DFT results

| Crystal | Symmetry | System | observed | Theory | Remark | Result |
|---|---|---|---|---|---|---|
| InSe | - | isolated sheet, biaxial in-plane strain ε = +1% | - | r2SCAN | - | ionisation energy 5.7 eV |
| CdHgSTe | R3m | - | - | MACE-MPA-0 (machine-learned potential) | - | modulus of rigidity (Hill average) 13.13 GPa; VRH Young's modulus 35.28 GPa; C11 61.09 GPa; C12 29.25 GPa; C13 24.20 GPa; C33 60.66 GPa |
| CrCo3Tl2Se4 | P-4m2 | - | - | r2SCAN | doubtful: it includes the strain energy of another functional's geometry | E_f -0.2 eV atom⁻¹ |
| MoSeTe | P6_3mc | (0001) plane strained biaxially by +1.6% | - | PBE+D3(BJ) | - | perpendicular strain ε_⊥ along the (0001) normal -0.679 % |
| BiSbSeTe2 | - | sheet | - | HSE03 | - | computed smallest valence-to-conduction band gap at the same k-point 1.319 eV |
| CdMgSSe | P3m1 | - | - | PBEsol | without LO-TO splitting | ω_max(Γ) 331 1/cm |
| Li4AgF5 | C2/m | -0.75% biaxial strain in the (001) plane | - | PET-MAD-S 1.6+D3(BJ) (machine-learned potential) | - | V/N 9 Å³ per atom |
| SiC | Cm | - | - | r2SCAN | - | density of states N(E) averaged over approximately E_F ± 0.2 eV 0.154 states/eV per atom |
| HfNiGe2Si2 | C2 | - | - | PBEsol | - | calculated density 7.981 g/cm^3; average nearest-neighbor distance 2.580 Å; a-axis lattice constant 5.029 Å; cell length b 8.150 Å; c-axis lattice parameter 5.073 Å; β (conventional cell) 118.6 deg |
| B1 ScP | - | - | - | r²SCAN+rVV10 | - | density of states N(E) averaged over approximately E_F ± 0.2 eV 0.105 states/eV per atom |
| FeNi5 | P-3m1 | - | - | EAM (force field) | without LO-TO splitting | ω_max(Γ) 314 1/cm |
| Mn3Co6Ga2Ge | P-3m1 | - | - | PBEsol | doubtful: the average over energy may be far from the value at the Fermi level itself, and can even change the other way | spin polarization around the Fermi energy 65.30 % |
| ZrTiO4 | P6_3mc | - | ZrTiO4 (alloy, Pbcn): band gap 3.65 eV (diffuse reflectance at room temperature) | PBE+U | - | computed smallest valence-to-conduction band gap at the same k-point 4.255 eV |
| RuCu2Al3 | Fmm2 | - | - | r2SCAN | - | density of states N(E) averaged over approximately E_F ± 0.2 eV 0.423 states/eV per atom |
| SiGe | R-3m | +1% biaxial strain in the (0001) plane, other dimensions held | - | PBEsol | - | average nearest-neighbor distance 2.390 Å; smallest first-neighbour distance of germanium 2.425 Å; largest Ge–ligand distance in the first coordination shell 2.473 Å |
| Si2GeO6 | C2 | +1.6% (010) biaxial strain, out-of-plane dimension fixed | - | PBEsol | - | computed band-gap energy 4.4 eV |
| MgZn7Te8 | Pm | - | - | PBEsol | - | smallest first-neighbour distance of magnesium 2.727 Å; largest Mg–ligand distance in the first coordination shell 2.764 Å |
| Li5Ni2O2F5 | I4/mmm | - | - | r2SCAN | - | total magnetic moment per atom 0.0 Bohr magnetons per atom |
| WAsBr | - | isolated sheet, biaxial in-plane strain ε = +2% | - | r2SCAN | - | frequency of the lowest Γ-point optical mode (negative values denote imaginary frequencies) 136.0 1/cm |
| Ca2RuO4 | Cmce | (001) plane strained biaxially by -1% | unstrained Ca2RuO4 (Pbca): volume 12.69 Å³/atom (diffraction) | PBEsol | doubtful | V/N 12 Å³ per atom |
| RbTa2O5 | Cmmm | - | - | r²SCAN+rVV10 | doubtful: it includes the strain energy of another functional's geometry | E_f -2.9 eV atom⁻¹ |
| LaSi2TaO8 | I-4m2 | external pressure of 5 GPa | - | PBEsol | - | ΔV/V -2.432 % |
| NaLiBa2As2 | P-62m | (10-10) plane strained biaxially by -3% | - | PBE | - | computed band-gap energy 0.6 eV |
| ZrSe2 | P-3m1 | +1% uniaxial strain along [1-100] | - | LDA | - | energy relative to the unstrained structure 0.826 meV/atom; uniaxial stress (tension positive) 1.105 GPa |